Simulation summary

tetragonal BaGaAlTe₄ in No. 125 | r2SCAN+rVV10 | heat of formation: -0.99 eV/atom
CaSiTeO6 in P312 | HSEsol | heat of formation: -2.28 eV/atom
tetragonal Ge₂BSb in No. 122 | r²SCAN | heat of formation: 0.18 eV/atom
Ba2Si5N8 in Pmn21 | HSE | heat of formation: -1.25 eV/atom
anti-Th3P4-type La₄Sb₃ | r2SCAN+rVV10 | heat of formation: -1.34 eV/atom; vs experimental value: formation enthalpy = -832.1 kJ/mol (300 K, direct-reaction isoperibol calorimetry)
NaDyO2 in C2/c | r²SCAN | heat of formation: -3.08 eV/atom
orthorhombic ErFe₆Al₆ in No. 71 | r²SCAN | heat of formation: -0.34 eV/atom
Pd7B3 in P63mc | GGA-PBEsol | heat of formation: -0.29 eV/atom
LaSiO in P4/nmm | r²SCAN | heat of formation: -2.02 eV/atom
rhombohedral K₄ZnAs₂ in No. 166 | r2SCANh | heat of formation: -0.60 eV/atom
hexagonal Zr₅Sn₃B in No. 193 | r²SCAN | heat of formation: -0.74 eV/atom
hexagonal GaAlTe₂ in No. 187 | HSE | heat of formation: -0.48 eV/atom